Simulation summary

Crystal, System, Method, Remark, DOS near EF (about ±0.2 eV) [states/eV per atom], Largest on-site spin moment [μ_B], Maximum absolute m_orb over all atomic sites [μ_B], observed
B2 FeAl, +0.8% biaxial strain in the (111) plane, r2SCAN+SOC, "doubtful: the run may have ended in a false, metastable or unconverged electronic or spin state", 1.201, 1.896, 0.072, unstrained FeAl (Pm-3m): ordered moment 0 μB (for Fe)